Task: estimate the GGA-PBEsol result for Pd2Ir in #139 (at p = 12 GPa).
Answer: atomic volume 13.8 Å³ per atom

Q: What does BLYP+D3 give for CaH2 in #225 (ε_biax = -1% in the (001) plane)?
A: The atomic volume is 12.9 Å³ per atom.
Experimentally, unstrained CaH2 (Pnma) has a volume of 12.23 Å³/atom (293 K, diffraction).

Task: estimate the rVV10 result for C5H10N2O7P2 in #2 (at p = 6 GPa).
Answer: atomic volume 7.8 Å³ per atom
Experimentally, C5H10N2O7P2 (P-1) at ambient pressure has a volume of 9.14 Å³/atom (298 K, diffraction).

Task: estimate the r²SCAN result for Ag3Cu5 in P2/m (+3% biaxial strain in the (001) plane).
Answer: atomic volume 14.0 Å³ per atom

Task: estimate the HSE06+D3(BJ) result for C8H6I4 in #2 (at p = 1.5 GPa).
Answer: atomic volume 14.8 Å³ per atom

Task: estimate the GGA-PBEsol result for BiCdAl3 in #11.
Answer: atomic volume 20.8 Å³ per atom

Task: estimate the GGA-PBEsol result for VTiCSi in #164 (uniaxially strained by -1.6% along [0001]).
Answer: atomic volume 11.7 Å³ per atom

Q: What does GGA-PBEsol give for CePt4In in F-43m (-1% biaxial strain in the (001) plane)?
A: The atomic volume is 17.9 Å³ per atom.

Task: estimate the HSE06 result for ordered Ba0.25Sr0.75PtTe in #12 (uniaxially strained by -1% along [010]).
Answer: atomic volume 27.0 Å³ per atom

Q: What does r2SCAN+SOC give for BiAgCa in #194?
A: The atomic volume is 27.3 Å³ per atom.

Task: estimate the EAM (force field) result for Ti3MoCu3 in R3m.
Answer: atomic volume 15.5 Å³ per atom

Q: What does r2SCAN+D3(BJ) give for TiSe5 in #63 (at p = 1 GPa)?
A: The atomic volume is 23.4 Å³ per atom.

Q: What does EAM (force field) give for Ta3W2Mo in Cmmm (-1% biaxial strain in the (100) plane)?
A: The atomic volume is 16.6 Å³ per atom.

Task: estimate the HSE06 result for Cd6STe5 in P3m1.
Answer: atomic volume 33.7 Å³ per atom

Q: What does rev-vdW-DF2 give for ordered InTe0.5Se0.25S0.25 in #160?
A: The atomic volume is 32.6 Å³ per atom.

Q: What does GGA-PBEsol give for ordered AlP0.5Sb0.5 in #43 (I-4 atomic arrangement)?
A: The atomic volume is 24.4 Å³ per atom.

Q: What does PET-OMat-S (machine-learned potential) give for ZnPd3V2 in #123?
A: The atomic volume is 14.3 Å³ per atom.

Task: estimate the HSE12 result for YCaPTe in #160.
Answer: atomic volume 27.2 Å³ per atom

Q: What does HSE06+D3(BJ) give for Hf4Pd4BiSb3 in Fmm2?
A: The atomic volume is 21.2 Å³ per atom.

Q: What does HSE06 give for LuAgTe2 in #166?
A: The atomic volume is 28.6 Å³ per atom.

Task: estimate the GGA-PBEsol result for Sn4Pt in #152.
Answer: atomic volume 23.7 Å³ per atom
As measured, Sn4Pt (Ccce) has a volume of 23.39 Å³/atom (diffraction).

Q: What does r²SCAN give for ordered In0.5Al0.5P in #115 (uniaxially strained by +2% along [001])?
A: The atomic volume is 23.1 Å³ per atom.

Task: estimate the SevenNet-l3i5 (machine-learned potential) result for GdScCu4 in P21/m.
Answer: atomic volume 16.9 Å³ per atom

Q: What does SevenNet-l3i5 (machine-learned potential) give for ZrSrSb in #139?
A: The atomic volume is 29.6 Å³ per atom.

Q: What does MACE-MPA-0+D3(BJ) (machine-learned potential) give for AlLuLa2O6 in #87?
A: The atomic volume is 12.5 Å³ per atom.

Q: What does r2SCAN+D3(BJ) give for C6H10Cl4N4Pt in #2 (at p = 0.5 GPa)?
A: The atomic volume is 11.9 Å³ per atom.
When C6H10Cl4N4Pt (P-1) at ambient pressure is measured, the volume is 12.15 Å³/atom (293 K, diffraction).

Task: estimate the r²SCAN result for CrLuO4 in #141 (FM state).
Answer: atomic volume 12.7 Å³ per atom
Experiment gives CrLuO4 (I41/amd) a volume of 12.71 Å³/atom (diffraction).

Task: estimate the LAK result for 4H-Ge (uniaxially strained by +1% along [0001]).
Answer: atomic volume 24.5 Å³ per atom
In the lab, unstrained Ge (Fd-3m) shows a volume of 22.63 Å³/atom (298 K, diffraction).

Q: What does rev-vdW-DF2 give for Hf3SSe5 in P31m?
A: The atomic volume is 24.4 Å³ per atom.

Task: estimate the PET-OMat-S (machine-learned potential) result for beta-Pt2Si.
Answer: atomic volume 14.9 Å³ per atom
Experiment gives Pt2Si (I4/mmm) a volume of 15.49 Å³/atom (diffraction).

Q: What does SCAN+rVV10 give for Pb2NbO4 in I4/mmm?
A: The atomic volume is 14.9 Å³ per atom.

Task: estimate the EAM (force field) result for Ti in #223.
Answer: atomic volume 18.2 Å³ per atom
Experiment gives Ti (P63/mmc) a volume of 17.66 Å³/atom (diffraction).